With DFT-r2SCAN, we obtain for MgZn5CdSe7 [Cm] a formation energy from the elements of -0.9 eV/atom. Calculations on MoCu₃ [Pmm2, #25] with DFT-HSE06 (remark: doubtful: it includes the strain energy of another functional's geometry) yield a formation energy from the elements of 0.4 eV/atom. Calculations on Al₇P₅As₂ [R3m, #160] with DFT-r2SCAN yield a formation energy from the elements of -0.7 eV/atom. Calculations on Cu2Si [P-62m] with DFT-HSE06 yield a formation energy from the elements of 0.0 eV/atom. Calculations on YInSe₂S [Cc, #9] with DFT-r2SCAN yield a formation energy from the elements of -1.4 eV/atom. Calculations on LiAgAl₂Te₄ [I4̄2m, #121] with r2SCAN+rVV10 yield a formation energy from the elements of -0.6 eV/atom. Calculations on TiPd₂ [Immm, #71] with DFT-HSE06 (remark: doubtful: it includes the strain energy of another functional's geometry) yield a formation energy from the elements of -0.8 eV/atom. Calculations on Zn₃In₂Se₆ [R3, #146] with PBEsol+D3 yield a formation energy from the elements of -0.6 eV/atom. Calculations on TiFe₂Pb [Fm3̄m, #225] with BEEF-vdW yield a formation energy from the elements of 0.2 eV/atom. With rVV10, we obtain for Au2Ga2Se3Te [R3m] a formation energy from the elements of -0.1 eV/atom. Calculations on ZrSn₂S₂Se₄ [P3̄m1, #164] with optB88-vdW yield a formation energy from the elements of -0.7 eV/atom. Calculations on Sr₂CuIn₃ [Cm, #8] with r2SCAN+SOC yield a formation energy from the elements of -0.5 eV/atom. With SOGGA, we obtain for BaMg₂AgZn [I4mm, #107] a formation energy from the elements of -0.1 eV/atom. With revTPSS, we obtain for ordered BaAl₂Si₁.₅Ge₀.₅ [P4̄m2, #115] a formation energy from the elements of -0.3 eV/atom. With DFT-PBEsol, we obtain for TiAgAl₂ [P4/mmm, #123] a formation energy from the elements of -0.3 eV/atom. Calculations on BaGa3Al [I4mm] with PET-OMAD-S (machine-learned potential) yield a formation energy from the elements of -0.4 eV/atom. Calculations on RuRh₂In₂Ga [I4/mmm, #139] with MS-PBEl yield a formation energy from the elements of -0.4 eV/atom. With DFT-r2SCAN, we obtain for Ru₂Mo₃N₅ [P6̄m2, #187] a formation energy from the elements of 0.0 eV/atom. Calculations on CaBi₂O₆ [P3̄1m, #162] with DFT-HSE06 yield a formation energy from the elements of -1.3 eV/atom. With PBEsol+D3(BJ), we obtain for Ag3Sb [Pmmn] (remark: doubtful: it includes the strain energy of another functional's geometry) a formation energy from the elements of 0.0 eV/atom. In experiments on it, the formation enthalpy is 0.841 kJ/mol (extrapolated from 350–500 K, at 298 K, by a solid-state galvanic cell). Calculations on Cd₃Pd₃Zn₂ [Immm, #71] with r2SCAN+rVV10 yield a formation energy from the elements of -0.4 eV/atom. Calculations on ordered In₀.₇₅Ga₀.₂₅Sb [I4̄2m, #121] with DFT-PBEsol yield a formation energy from the elements of -0.1 eV/atom. Calculations on YAgCuIn [F4̄3m, #216] with OFR2 yield a formation energy from the elements of -0.4 eV/atom. With DFT-HSE06, we obtain for Gd₃Na₂InS₆ [C2/m, #12] a formation energy from the elements of -1.8 eV/atom.